Simulation summary

Q: What does DFT (r2SCAN) give for PdO$_{2}$ [Pnnm]?
A: The atomic volume is 10 Å³ per atom.

Task: estimate the r²SCAN+rVV10 result for CdGeP$_{2}$ chalcopyrite.
Answer: atomic volume 22 Å³ per atom
When CdGeP2 (I-42d) is measured, the volume is 22.15 Å³/atom (diffraction).

Task: estimate the DFT (r2SCAN) result for KVMo2O9 [Cm].
Answer: atomic volume 14 Å³ per atom

Task: estimate the DFT (PBEsol) result for Li$_{2}$ScRhSi$_{2}$ [Pmn2$_{1}$].
Answer: atomic volume 16 Å³ per atom

Task: estimate the r²SCAN+D4 result for beta-Se$_{2}$Br$_{2}$.
Answer: atomic volume 33 Å³ per atom
In the lab, it shows a volume of 32.36 Å³/atom (diffraction).

Q: What does rev-vdW-DF2 give for ScOBr [Pmmn]?
A: The atomic volume is 20 Å³ per atom.
Measurements on ScOBr (Pmmn) find a volume of 20.36 Å³/atom (293 K, diffraction).

Q: What does r²SCAN+rVV10 give for MgBr$_{2}$ [Pnma]?
A: The atomic volume is 26 Å³ per atom.

Task: estimate the r²SCAN+rVV10 result for orthorhombic SiS$_{2}$.
Answer: atomic volume 24 Å³ per atom
In experiments on SiS2 (Ibam), the volume is 24.96 Å³/atom (diffraction).

Task: estimate the DFT (r2SCAN) result for cubic Laves phase TiCr$_{2}$.
Answer: atomic volume 13 Å³ per atom
When TiCr2 (P63/mmc) is measured, the volume is 14.05 Å³/atom (diffraction).

Q: What does DFT (r2SCAN) give for TlAgTe [F$\bar{4}$3m]?
A: The atomic volume is 29 Å³ per atom.
Measurements on TlAgTe (Pnma) find a volume of 27.44 Å³/atom (diffraction).

Q: What does optB86b-vdW give for CdSnI$_{4}$ [Pmma]?
A: The atomic volume is 39 Å³ per atom.

Q: What does hybrid DFT (HSE06) give for aphthitalite (K$_{1.5}$Na$_{0.5}$SO$_{4}$)?
A: The atomic volume is 15 Å³ per atom.
In the lab, K1.5Na0.5SO4 (P-3m1) shows a volume of 14.59 Å³/atom (diffraction).

Q: What does DFT (PBE) give for CeTi$_{2}$Si$_{2}$ [I4/mmm]?
A: The atomic volume is 19 Å³ per atom.

Task: estimate the DFT (r2SCAN) result for Li2Hg [P6/mmm].
Answer: atomic volume 17 Å³ per atom

Q: What does DFT (r2SCAN) give for Pd$_{3}$Al$_{2}$Ge$_{4}$ [I4/mcm]?
A: The atomic volume is 16 Å³ per atom.

Q: What does DFT (r2SCAN) give for RbK2TbCl6 [R3]?
A: The atomic volume is 33 Å³ per atom.

Task: estimate the DFT (r2SCAN) result for MgZnSi [P6$_{3}$mc].
Answer: atomic volume 17 Å³ per atom

Q: What does DFT (r2SCAN) give for AlB2-type ThSi$_{2}$?
A: The atomic volume is 20 Å³ per atom.
Experiment gives it a volume of 19.35 Å³/atom (diffraction).

Q: What does DFT (r2SCAN) give for LiLuAu$_{2}$ [Fm$\bar{3}$m]?
A: The atomic volume is 19 Å³ per atom.

Q: What does r²SCAN+rVV10 give for Th$_{2}$N$_{2}$ClF [P4mm]?
A: The atomic volume is 18 Å³ per atom.

Task: estimate the r²SCAN+rVV10 result for alpha-NbPd$_{3}$.
Answer: atomic volume 15 Å³ per atom
Experiment gives it a volume of 15.01 Å³/atom (diffraction).

Task: estimate the optB86b-vdW result for SrHF [F$\bar{4}$3m].
Answer: atomic volume 16 Å³ per atom

Q: What does r²SCAN+rVV10 give for SrMnSn [P4/nmm]?
A: The atomic volume is 28 Å³ per atom.
In experiments on it, the volume is 27.89 Å³/atom (diffraction).

Task: estimate the DFT (r2SCAN) result for Ba$_{3}$Sc$_{2}$O$_{5}$Cl$_{2}$ [I4/mmm].
Answer: atomic volume 18 Å³ per atom